DFT results

LiPtAl2 (Fm-3m, no. 225); DFT-PBE; average volume per atom: 14.1 Å³ per atom [expt.: volume = 13.44 Å³/atom (diffraction)]
lenaite (AgFeS2); DFT-r2SCAN; average volume per atom: 20.8 Å³ per atom [expt.: volume = 20.62 Å³/atom (diffraction)]